PBEsol gives Pb2AlTaO6 in Fm-3m a bulk modulus B_0 of 188 GPa.

HISS gives SnGe in P-6m2 (+1.5% uniaxial strain along [0001], other dimensions held) a mean density of states in a window of roughly ±0.2 eV centred on E_F of 0.009 states/eV per atom.

HSE06 gives NiCoO2 in R-3m (+2.4% biaxial strain in the (0001) plane) a softest optical mode frequency at q = 0 (negative if unstable) of 202.0 cm⁻¹.

PET-OMAD-S+D3(BJ) (machine-learned potential) predicts that Ga7As6Sb in R3m has a cell volume per atom of 22.7 Å³/atom.

PBEsol predicts that CsRbPdH4 in P-4n2 (remark: doubtful) has a m_h* (harmonic average over directions) of 8.067 m₀.

MACE-MPA-0 (machine-learned potential) predicts that LiScSTe in P3m1 has a bulk modulus B_0 of 47 GPa.

Experiment gives unstrained In2Si2O7 (C2/m) a volume of 11.89 Å³/atom (300 K, diffraction). SOGGA gives indium disilicate (In2Si2O7) in C2/m (+2% uniaxial strain along [001]) a cell volume per atom of 12.1 Å³/atom.

SCAN+rVV10 predicts that Ba3MgTe4 in Pm-3m (remark: doubtful: the cell and its end members may not have kept one structure) has a mixing energy relative to BaTe and MgTe in the Fm-3m structure of 164.4 meV per atom.